First-principles data

| Compound | Symmetry | System | Method | Remark | Result | lab value |
|---|---|---|---|---|---|---|
| CuAg$_{3}$Co$_{2}$ | #10 | - | PBE | - | average DOS within approximately ±0.2 eV of the Fermi level 0.879 states/eV per atom; spin polarisation near the Fermi level -65.99 %; largest local magnetic moment (spin contribution) 1.756 μB | - |
| ZrPbO$_{3}$ | #99 | - | rev-vdW-DF2 | - | lowest zone-center optical phonon frequency (negative if imaginary) -54.40 cm^-1 | - |
| MoTiTe$_{4}$ | #12 | +2% strain along [010], no Poisson relaxation | LDA | - | average DOS within approximately ±0.4 eV of the Fermi level 0.723 states/eV per atom | - |
| Hf$_{2}$CaSr$_{2}$O$_{7}$ | #107 | under 3 GPa pressure | PBE | - | CBM effective mass 0.51 m_0 | - |
| CrSrSi$_{3}$O$_{9}$ | #9 | - | r2SCAN | - | largest local magnetic moment (spin contribution) 2.080 μB | - |
| WRuN2 | P63/mmc | - | WC | doubtful: it includes the strain energy of another functional's geometry | E$_{f}$ -0.02 eV/atom | - |
| anatase HfO$_{2}$ | - | - | r2SCAN | - | volume per atom 14.0 Å^3/atom | HfO2 (P21/c): volume = 11.53 Å³/atom (diffraction) |
| ordered Ta$_{0.5}$Nb$_{0.5}$Ru | #99 | +4.5% (110) biaxial strain | r2SCAN | - | strain along the (110) plane normal -5.126 % | - |
| Co$_{21}$Cr$_{2}$B$_{6}$ | #225 | - | PBE | - | E$_{f}$ -0.17 eV/atom | - |
| Bi$_{2}$ScSbTe$_{6}$ | #160 | +1.2% (0001) biaxial strain | PBE+D3(BJ) | - | CBM effective mass 0.31 m_0 | - |
| SnPdCu$_{2}$ | #216 | - | PBEsol | - | D$_{calc}$ 10.02 g/cm^3; ⟨d$_{NN}$⟩ 2.666 Å; unit cell dimension a 6.158 Å; average distance from the Pd site to its 8 nearest neighbors 2.666 Å | - |
| VGaCGe | #156 | - | LDA | doubtful: it includes the strain energy of another functional's geometry | E$_{f}$ 0.58 eV/atom | - |
| ordered Na$_{0.25}$Li$_{1.75}$O | #215 | sheared by +1.5% between the [110] and [001] axes | PBE+D4 | - | computed smallest direct gap 4.376 eV | - |
| VPb$_{3}$PO$_{8}$ | #160 | - | HSE06 | - | computed electronic band gap 4.36 eV | - |
| MgZnSe2 | Cmmm | - | HSE06 | - | computed electronic band gap 2.81 eV | - |
| InB$_{5}$As$_{6}$ | #38 | under 6 GPa pressure | rev-vdW-DF2 | - | average DOS within approximately ±0.4 eV of the Fermi level 0.145 states/eV per atom | - |
| HgRb$_{2}$F$_{4}$ | #139 | - | PBEsol | - | D$_{calc}$ 5.157 g/cm^3; ⟨d$_{NN}$⟩ 2.378 Å; unit cell dimension a 4.601 Å; lattice parameter c 13.61 Å; average distance from the Rb site to its 9 nearest neighbors 3.077 Å | a = 4.556 Å (single crystal, single-crystal diffraction) |
| WNbO$_{4}$ | #14 | sheared by +4.5% between the [010] and [001] axes | PBE | - | average DOS within approximately ±0.4 eV of the Fermi level 0.924 states/eV per atom; E$_{strained}$ − E$_{unstrained}$ 3.247 meV per atom; shear stress σ$_{s}$ 2.224 GPa | - |
| Ta2MoGeSi5 | Cm | - | PET-OMat-S (machine-learned potential) | - | K$_{0}$ 177 GPa | - |
| Ni5In4Sn | Cm | - | PET-OMat-S (machine-learned potential) | - | shear modulus (VRH average) 25.77 GPa; Young's modulus (Voigt–Reuss–Hill average) 70.29 GPa; Voigt-Reuss-Hill Poisson ratio ν$_{VRH}$ 0.363; longitudinal acoustic velocity (polycrystalline average) 3.757 km s⁻¹; v$_{t}$ (polycrystal) 1.740 km s⁻¹; Debye temperature from elastic wave velocities 226.9 K | - |
| BaSrRu2O6 | Amm2 | - | PBE | - | longest center-to-vertex distance in the O coordination polyhedron 2.074 Å | - |
| Mg$_{2}$CdAs$_{2}$ | #164 | - | PBE | - | lowest zone-center optical phonon frequency (negative if imaginary) 51.68 cm^-1 | - |
| B2 AlRh | - | - | PBEsol | - | volume per atom 13.2 Å^3/atom | - |
| Ta2MoGa | Fm-3m | - | r2SCAN | - | E$_{f}$ -0.03 eV/atom | - |